With SCAN+rVV10, we obtain for BaLi$_{4}$As$_{2}$ (space group R-3m, no. 166) a calculated energy gap of 0.96 eV.

Calculations on ZrS$_{2}$ (space group P6$_{3}$mc, no. 186) with r2SCAN+rVV10 yield a crystal density of 3.721 g/cm3, an average distance from each atom to its closest neighbor of 2.566 Å, a lattice parameter a of 3.677 Å, a unit cell dimension c of 11.84 Å and an average nearest-neighbor distance at the 6-coordinate Zr site of 2.566 Å. As measured, ZrS2 (phase not stated) has a density of 3.87 g/cm³ (hexagonal).

With HSE06+BSE, we obtain for CrSCl (space group P3m1, no. 156) (under 4 GPa pressure) a ground-state direct-exciton binding energy of 0.859 eV and a lowest optically allowed excitonic transition energy of 2.668 eV.

With DFT (PBEsol), we obtain for MnPd$_{5}$ (space group Amm2, no. 38) (uniaxial strain ∥ [100]: +1.5%) a total magnetic moment per atom of 0.00 Bohr magnetons per atom.

With SevenNet-l3i5 (machine-learned potential), we obtain for CaInNO (space group Pca2$_{1}$, no. 29) a Voigt–Reuss–Hill shear modulus of 29.15 GPa, a Hill-averaged Young's modulus of 78.72 GPa, a Poisson's ratio (Voigt–Reuss–Hill average) of 0.350, an isotropic aggregate V$_{P}$ of 5.308 km s⁻¹, a transverse wave speed c$_{T}$ in a polycrystalline solid of 2.548 km s⁻¹ and a Debye temperature derived from elastic moduli of 331.1 K.

Calculations on 2H-CuAlO2 (space group P63/mmc) (+2.4% uniaxial strain along [11-20]) with r2SCAN+D3(BJ) (remark: doubtful) yield a reciprocal of the direction-averaged inverse hole effective mass of 7.733 m₀. Experimentally, unstrained CuAlO2 (delafossite 3R, R-3m) has a hole mass of 0.6 m_e (single crystal, in the basal plane, 300 K, ARPES).

Calculations on Mn$_{3}$AsCl$_{2}$Br (space group Pm, no. 6) (under biaxial strain of -1.5% in the (010) plane, other dimensions fixed) with DFT-LDA yield a mean density of states in a window of roughly ±0.2 eV centred on E$_{F}$ of 0.739 states/eV per atom, a spin polarization around the Fermi energy of -88.61 % and a maximum site-projected spin moment of 4.452 μ_B.

Calculations on BiCu2Te4Y (space group #10) with MACE-MPA-0+D3(BJ) (machine-learned potential) yield a B$_{0}$ of 44 GPa.

Calculations on TiAlPt$_{10}$P$_{2}$ (space group I4/mmm, no. 139) with HSE06 hybrid DFT yield a calculated energy gap of 0.00 eV.

Calculations on ReNiSn (space group P-43m, no. 215) with DFT (PBEsol) yield a V/N of 16.4 Å^3/atom.

With SevenNet-l3i5 (machine-learned potential), we obtain for Mo3W3Si2 (space group R32) (+2% biaxial strain in the (0001) plane, other dimensions held) a strain energy E$_{s}$ of 19.43 meV/atom and a mean biaxial stress (tension positive) of 9.772 GPa.

With PET-OMat-S (machine-learned potential), we obtain for Ba$_{2}$CoAu (space group R3m, no. 160) a V/N of 37.9 Å^3/atom.

With PET-OMAD-S (machine-learned potential), we obtain for CsRbBrI (space group P4/mmm, no. 123) (uniaxially strained by -3% along [100], zero transverse strain) (remark: without LO-TO splitting) a highest-frequency Γ mode without LO–TO splitting of 93 cm⁻¹.

With DFT (PBEsol), we obtain for Cd2Be2SeTe3 (space group P3m1) a Debye temperature derived from elastic moduli of 213.3 K.

Calculations on Pb2BiTaO6 (space group C2/m) with DFT (PBEsol) yield a reciprocal of the direction-averaged inverse hole effective mass of 0.473 m₀, a Voigt–Reuss–Hill shear modulus of 32.78 GPa, a Hill-averaged Young's modulus of 90.65 GPa, a Poisson's ratio (Voigt–Reuss–Hill average) of 0.383 and an isotropic aggregate V$_{P}$ of 4.141 km s⁻¹.

Calculations on Mg$_{2}$LaSi$_{2}$ (space group P4/mmm, no. 123) with HSE06 hybrid DFT yield a calculated energy gap of 0.00 eV.

With HSE06+D3(BJ), we obtain for Na2PdBr6 (space group R-3) a calculated energy gap of 1.74 eV.

Calculations on HfZrN$_{2}$O (space group I4mm, no. 107) with MS-B86bl (remark: doubtful) yield an average electron effective mass of 0.34 m₀.

Calculations on P$_{4}$SeO$_{7}$ (space group P-1, no. 2) (under 6 GPa pressure) with r2SCAN+D3(BJ) yield a V/N of 12.6 Å^3/atom.

With DFT (PBEsol), we obtain for Hf$_{2}$Ir$_{3}$Ni$_{4}$ (space group C2/m, no. 12) a mean density of states in a window of roughly ±0.2 eV centred on E$_{F}$ of 0.922 states/eV per atom.

With r2SCAN+SOC, we obtain for KFeO$_{3}$ (space group Pm-3m, no. 221) a mean density of states in a window of roughly ±0.2 eV centred on E$_{F}$ of 0.313 states/eV per atom, a maximum site-projected spin moment of 3.019 μ_B and a magnitude of the largest atomic orbital magnetic moment of 0.008 μ_B.

Calculations on C$_{18}$H$_{19}$Br$_{2}$FeN$_{6}$O$_{3}$S$_{2}$ (space group Cc, no. 9) with HSE06 hybrid DFT yield a calculated energy gap of 1.88 eV.

Calculations on Sn$_{3}$CoNi$_{12}$ (space group P4/mmm, no. 123) with DFT (PBEsol) yield a mean density of states in a window of roughly ±0.4 eV centred on E$_{F}$ of 0.954 states/eV per atom, a spin polarization around the Fermi energy of -36.30 % and a maximum site-projected spin moment of 1.889 μ_B.

With r2SCAN meta-GGA, we obtain for PdIn$_{5}$ (space group P4/mmm, no. 123) (uniaxial strain ∥ [110]: -1.5%) a mean lateral strain ε$_{lat}$ of 0.564 %.